[HSE06] ZnSiPAs (I212121), Ge substituting for P, 1 in 8: computed largest eigenvalue gap in the neighborhood of the Fermi level = 1.294 eV, computed HOMO-LUMO energy gap ΔEHL = 0.000 eV
[r²SCAN+D3(BJ)-ATM] CaH2ZnSiO5 (Cc), Cl substituting for O (site 5 of 5), 1 in 20: computed largest eigenvalue gap in the neighborhood of the Fermi level = 3.618 eV, computed HOMO-LUMO energy gap ΔEHL = 0.000 eV
[DD-r²SCANH] BaSr3O4 (Cmmm): computed largest eigenvalue gap in the neighborhood of the Fermi level = 5.380 eV, computed HOMO-LUMO energy gap ΔEHL = 5.380 eV
[HSE06] alpha-Si3N4 (P31c), Pd substituting for Si (site 1 of 2), 1 in 12: computed largest eigenvalue gap in the neighborhood of the Fermi level = 2.366 eV, computed HOMO-LUMO energy gap ΔEHL = 1.365 eV; vs expt.: undoped Si3N4 (P31c): optical gap = 5.6 eV (powder, diffuse reflectance edge)
[HSE06] SrSc2Te4 (P21/m, no. 11), neutral tellurium monovacancy (next to 4 Sc), 28-atom supercell: computed largest eigenvalue gap in the neighborhood of the Fermi level = 0.918 eV, computed HOMO-LUMO energy gap ΔEHL = 0.000 eV
[LDA] CdSiP2 (I-42d), Cu substituting for Cd, 1 in 8: computed largest eigenvalue gap in the neighborhood of the Fermi level = 1.128 eV, computed HOMO-LUMO energy gap ΔEHL = 0.000 eV; vs expt.: undoped CdSiP2 (chalcopyrite, I-42d): band gap = 2.2 eV (298 K)
[r²SCAN+rVV10] Cd3ZnSe4 (Pmm2, no. 25): computed largest eigenvalue gap in the neighborhood of the Fermi level = 1.128 eV, computed HOMO-LUMO energy gap ΔEHL = 1.128 eV
[HSE06] Ga4NP2As (Pmm2, no. 25), substitutional carbon impurity at the arsenic site, 1-in-4 replacement: computed largest eigenvalue gap in the neighborhood of the Fermi level = 0.994 eV, computed HOMO-LUMO energy gap ΔEHL = 0.000 eV
[GW (G0W0 from r²SCAN)] PbCd2Hg2Se5 (P1, no. 1), neutral mercury-on-selenium antisite (next to 3 Cd and 1 Hg), 30-atom supercell: computed largest eigenvalue gap in the neighborhood of the Fermi level = 1.480 eV, computed HOMO-LUMO energy gap ΔEHL = 1.480 eV
[HSE06] GeSb4STe6 (P-3m1, no. 164), substitutional cadmium impurity at the antimony site (next to 6 Te), 1-in-16 replacement: computed largest eigenvalue gap in the neighborhood of the Fermi level = 0.547 eV, computed HOMO-LUMO energy gap ΔEHL = 0.000 eV
[HISS] monoclinic Ga2S3: computed largest eigenvalue gap in the neighborhood of the Fermi level = 3.491 eV, computed HOMO-LUMO energy gap ΔEHL = 3.491 eV; vs expt.: band gap = 3.2 eV
[DD-r²SCANH] alpha-SrCN2 (Pnma): computed largest eigenvalue gap in the neighborhood of the Fermi level = 6.276 eV, computed HOMO-LUMO energy gap ΔEHL = 6.276 eV
[HSE06] Mg2SiO4 (P-3m1, no. 164), substitutional manganese impurity at the magnesium site (site 1 of 2), 1-in-12 replacement: computed largest eigenvalue gap in the neighborhood of the Fermi level = 5.306 eV, computed HOMO-LUMO energy gap ΔEHL = 5.306 eV, total magnetization of the cell = 5 μ_B, maximum local spin moment = 4.552 μ_B; vs expt.: undoped Mg2SiO4 (forsterite, Pnma): band gap = 8.7 eV (300 K, normal-incidence specular reflectance)
[r²SCAN+D3(BJ)] CuAu-ordered CuInS2: computed largest eigenvalue gap in the neighborhood of the Fermi level = 0.376 eV, computed HOMO-LUMO energy gap ΔEHL = 0.376 eV; vs expt.: CuInS2 (I-42d): band gap = 1.5 eV (optical absorption and thermoreflectance)
[HSE06] FrHO (Cmc21, no. 36), substitutional sulfur impurity at the oxygen site, 12.5% S doping: computed largest eigenvalue gap in the neighborhood of the Fermi level = 2.930 eV, computed HOMO-LUMO energy gap ΔEHL = 2.930 eV
[HSE06] In2GaAl3Sb6 (Pmm2): computed largest eigenvalue gap in the neighborhood of the Fermi level = 1.144 eV, computed HOMO-LUMO energy gap ΔEHL = 1.144 eV
[r²SCAN] Rb2FeSe2O6 (R-3m, no. 166): computed largest eigenvalue gap in the neighborhood of the Fermi level = 1.451 eV, computed HOMO-LUMO energy gap ΔEHL = 0.982 eV
[r²SCAN] Sc3AlN4 (Pmmm, no. 47), substitutional lead impurity at the scandium site (site 2 of 2), 1-in-12 replacement: computed largest eigenvalue gap in the neighborhood of the Fermi level = 1.059 eV, computed HOMO-LUMO energy gap ΔEHL = 0.000 eV
[HSE06] KAgCdSe2 (P-1, no. 2): computed largest eigenvalue gap in the neighborhood of the Fermi level = 2.495 eV, computed HOMO-LUMO energy gap ΔEHL = 2.495 eV
[r²SCAN+rVV10] B-Nb2O5 (C2/c), Pt substituting for Nb, 1 in 8 (remark: doubtful): computed largest eigenvalue gap in the neighborhood of the Fermi level = 1.234 eV; vs expt.: undoped Nb2O5 (phase not stated): band gap = 3.4 eV (approximate)
[HSE06] MoO3-II, substitutional gold impurity at the molybdenum site, 1-in-8 replacement: computed largest eigenvalue gap in the neighborhood of the Fermi level = 1.915 eV, computed HOMO-LUMO energy gap ΔEHL = 1.915 eV, total magnetization of the cell = 1 μ_B, maximum local spin moment = 0.886 μ_B; vs expt.: undoped MoO3 (Pnma): band gap = 2.8 eV (powder, diffuse reflectance)
[HSE06] RbKAuP (Ama2, no. 40), neutral gold-on-potassium antisite, 32-atom supercell: computed largest eigenvalue gap in the neighborhood of the Fermi level = 1.557 eV, computed HOMO-LUMO energy gap ΔEHL = 1.557 eV
[LDA] In2Ga3Al2P7 (R3m, no. 160), substitutional thallium impurity at the indium site (site 1 of 2), 16.7% Tl doping: computed largest eigenvalue gap in the neighborhood of the Fermi level = 0.920 eV, computed HOMO-LUMO energy gap ΔEHL = 0.920 eV
[HSE06] Pb3Sn2S5 (Immm, no. 71), neutral hydrogen interstitial defect, 30-atom supercell: computed largest eigenvalue gap in the neighborhood of the Fermi level = 0.693 eV, computed HOMO-LUMO energy gap ΔEHL = 0.000 eV
[GGA-PBEsol] alpha-Cs3Sb2Cl9 (P-3m1), Cd substituting for Sb, 16.7% Cd: computed largest eigenvalue gap in the neighborhood of the Fermi level = 2.378 eV, computed HOMO-LUMO energy gap ΔEHL = 0.000 eV; vs expt.: undoped Cs3Sb2Cl9 (P-3m1): optical gap = 3.09 eV (powder)
[r²SCAN+D3(BJ)-ATM] Cd3HgTe4 (Amm2, no. 38), substitutional sulfur impurity at the tellurium site (next to 4 Cd), 1-in-16 replacement: computed largest eigenvalue gap in the neighborhood of the Fermi level = 0.635 eV, computed HOMO-LUMO energy gap ΔEHL = 0.635 eV; vs expt.: Cd0.75Hg0.25Te (alloy, F-43m): optical gap = 1.03 eV (film, electrodeposited, annealed at 300 C, optical absorption)
[SCAN+rVV10] LiScC2O6 (R-3): computed largest eigenvalue gap in the neighborhood of the Fermi level = 4.582 eV, computed HOMO-LUMO energy gap ΔEHL = 4.582 eV
[HSE06] chalcopyrite AgInS2, substitutional selenium impurity at the silver site, 1-in-8 replacement: computed largest eigenvalue gap in the neighborhood of the Fermi level = 1.055 eV, computed HOMO-LUMO energy gap ΔEHL = 1.055 eV, total magnetization of the cell = 1 μ_B, maximum local spin moment = 0.444 μ_B; vs expt.: undoped AgInS2 (chalcopyrite, I-42d): band gap = 1.91 eV (300 K, direct, photoconductivity)
[r²SCAN] SiO2 (P212121, no. 19), substitutional gold impurity at the silicon site (site 2 of 2), 1-in-16 replacement: computed largest eigenvalue gap in the neighborhood of the Fermi level = 2.982 eV, computed HOMO-LUMO energy gap ΔEHL = 0.463 eV; vs expt.: undoped SiO2 (quartz, P3121): band gap = 9.0 eV (approximate)
[CAM-B3LYP] Cs4AuCuAs2 (C2/m, no. 12): computed largest eigenvalue gap in the neighborhood of the Fermi level = 4.184 eV, computed HOMO-LUMO energy gap ΔEHL = 4.184 eV
[sX-LDA] In3Ga3STe5, sheet: computed largest eigenvalue gap in the neighborhood of the Fermi level = 1.568 eV, computed HOMO-LUMO energy gap ΔEHL = 1.568 eV
[HSE06+D3(BJ)] SiS2 (P21/c, no. 14), substitutional bismuth impurity at the silicon site, 1-in-12 replacement: computed largest eigenvalue gap in the neighborhood of the Fermi level = 2.338 eV, computed HOMO-LUMO energy gap ΔEHL = 0.998 eV, total magnetization of the cell = 1 μ_B, maximum local spin moment = 0.226 μ_B